Calculated properties

ordered In₀.₇₅Ga₀.₂₅Se₀.₇₅S₀.₂₅ (P3m1, No. 156) / PET-OMAD-S+D3(BJ) (machine-learned potential) / E_form: -0.47 eV per atom
CrSnO₃ (R3, No. 146) / DFT (r2SCAN) (remark: not the ground state; doubtful: it includes the strain energy of another functional's geometry) / E_form: -1.79 eV per atom
LiMnF3 (Pccn) / DFT-PBE / E_form: -2.59 eV per atom
RuCoNi (P3m1, No. 156) / MACE-MPA-0 (machine-learned potential) / E_form: 0.16 eV per atom
ordered CdSe₀.₇₅Te₀.₂₅ (P3m1, No. 156) / DFT-PBEsol / E_form: -0.50 eV per atom
Fe₂Ge (P6₃/mmc, No. 194) / DFT (LDA) (remark: doubtful: it includes the strain energy of another functional's geometry) / E_form: -0.04 eV per atom
MgB₂C₂ (P-3m1, No. 164) / revPBE / E_form: 0.00 eV per atom
Pb2ZrSnO6 (I4mm) / LAK / E_form: -2.28 eV per atom
ordered GaTe₀.₅Se₀.₅ (R3m, No. 160) / PBE+D3(BJ) / E_form: -0.41 eV per atom
SrMg2 (Fd-3m) / DFT (r2SCAN) (remark: doubtful: it includes the strain energy of another functional's geometry) / E_form: -0.11 eV per atom [expt.: SrMg2 (P63/mmc): formation enthalpy = -21.4 kJ/mol]
lanthanum orthotantalate (LaTaO₄) (P-4m2, No. 115) / DFT (r2SCAN) (remark: doubtful: it includes the strain energy of another functional's geometry) / E_form: -3.20 eV per atom
Ge₃C (P3m1, No. 156) / DFT-PBEsol / E_form: 0.56 eV per atom